Computed values

formula, space group, case, theory, result, experimental value
BaZnCd6, "P4/mmm, No. 123", (110)-plane biaxial strain: +1%, DFT-r2SCAN, cell parameter a 4.695 Å; cell parameter along the c axis 9.374 Å; ρ_calc 7.050 g/cm^3; average nearest-neighbor distance 2.914 Å; distance from zinc to the closest atom in its first coordination shell 2.791 Å; longest Zn–neighbour distance in the first coordination sphere 2.791 Å, -
TiIrCu4, "F-43m, No. 216", -, DFT-r2SCAN, cell parameter a 6.684 Å; ρ_calc 11.00 g/cm^3; average nearest-neighbor distance 2.497 Å; distance from copper to the closest atom in its first coordination shell 2.360 Å; longest Cu–neighbour distance in the first coordination sphere 2.366 Å, -
Heusler Co2MnGa, Fm-3m, -, DFT-PBEsol, cell parameter a 5.656 Å; ρ_calc 8.905 g/cm^3; average nearest-neighbor distance 2.449 Å, a = 5.767 Å
Ta4VPd, "Amm2, No. 38", -, DFT-r2SCAN, cell parameter a 3.248 Å; b 4.657 Å; cell parameter along the c axis 13.26 Å; ρ_calc 14.59 g/cm^3; average nearest-neighbor distance 2.706 Å; distance from tantalum to the closest atom in its first coordination shell 2.641 Å, -
HgAsP, "R3m, No. 160", -, DFT-PBEsol, cell parameter a 3.398 Å; cell parameter along the c axis 21.31 Å; ρ_calc 7.165 g/cm^3; average nearest-neighbor distance 2.702 Å, -
BaCu2O3, "Cmmm, No. 65", (001)-plane biaxial strain: +0.5%, DFT-r2SCAN, cell parameter a 4.001 Å; b 11.64 Å; cell parameter along the c axis 3.871 Å; ρ_calc 5.754 g/cm^3; average nearest-neighbor distance 2.036 Å; distance from barium to the closest atom in its first coordination shell 2.783 Å, -
Sn2GeSe6, "R-3, No. 148", -, r²SCAN+rVV10, cell parameter a 6.507 Å; cell parameter along the c axis 18.58 Å; ρ_calc 5.731 g/cm^3; average nearest-neighbor distance 2.609 Å, -
Pd3Pt2Ni3, "R3m, No. 160", NSP calculation, DFT-PBEsol, cell parameter a 2.689 Å; cell parameter along the c axis 50.81 Å; ρ_calc 13.87 g/cm^3; average nearest-neighbor distance 2.587 Å, -